Relaxed structures from a DFT study of interstitial W in AlF3 (R-3c)

They can include metastable forms and reference structures, such as a clean host or a free molecule. Learned potentials proposed many of the starting structures, and made any amorphous part.

A periodic cell (Al16F48W, charge -1, atomic moments summing to 0.9 μB), relaxed in r2SCAN with forces of up to 0.47 eV/Å left:
65
Lattice="-4.884 -8.4593 0 -9.768 0 0 -4.884 -2.8198 -8.323" pbc="T T T"
Al -7.353 -7.04 -8.303
Al -9.804 -2.802 -8.237
Al -12.182 -6.962 -8.017
F -6.351 -3.33 -7.438
F -9.489 -9.915 -7.294
F -14.264 -9.776 -7.301
F -16.087 -8.085 -7.257
F -8.813 -7.456 -7.343
F -6.984 -5.63 -7.324
F -13.584 -3.891 -7.333
F -11.619 -5.55 -7.186
F -8.836 -3.859 -7.171
F -11.22 -3.057 -7.185
F -11.232 -8.134 -7.137
F -13.662 -7.161 -7.037
Al -9.755 -8.474 -6.21
Al -14.669 -8.425 -6.204
Al -12.177 -4.184 -6.176
Al -7.366 -4.229 -6.137
F -7.611 -2.406 -5.674
F -8.412 -5.58 -5.454
F -5.705 -4.639 -5.468
F -8.254 -8.827 -5.315
F -10.277 -7.03 -5.268
F -15.653 -9.591 -5.228
F -13.219 -8.663 -5.181
F -13.146 -5.322 -5.185
F -12.752 -2.821 -5.198
F -15.133 -7.092 -5.137
F -10.767 -4.51 -5.098
F -10.653 -9.479 -5.049
Al -12.221 -9.833 -4.229
Al -14.623 -5.618 -4.236
F -7.469 -3.953 -4.173
Al -12.231 -1.443 -4.206
Al -9.687 -5.794 -4.052
F -9.14 -7.601 -3.277
F -6.299 -5.962 -3.293
F -8.819 -1.792 -3.317
F -6.849 -8.545 -3.183
F -4.581 -4.159 -3.171
F -11.283 -2.582 -3.204
F -11.909 -8.443 -3.113
F -13.676 -6.627 -3.098
F -11.252 -6.021 -3.125
F -3.859 -1.745 -3.089
F -6.327 -2.294 -2.99
W -8.002 -4.739 -2.46
Al -7.672 -7.261 -2.27
Al -9.839 -2.95 -2.244
Al -12.245 -7.041 -2.076
Al -4.904 -2.777 -2.044
F -10.115 -1.467 -1.195
F -13.294 -8.073 -1.052
F -6.051 -7.445 -1.139
F -3.497 -3.191 -1.056
F -10.831 -7.433 -1.007
F -12.626 -5.64 -1.019
F -10.841 -3.854 -1.013
F -5.924 -3.917 -0.977
F -8.382 -8.198 -0.948
F -8.262 -3.178 -0.877
F -5.32 -1.435 -0.919
F -7.911 -5.536 -0.558
Al -0.089 -0.041 -0.089
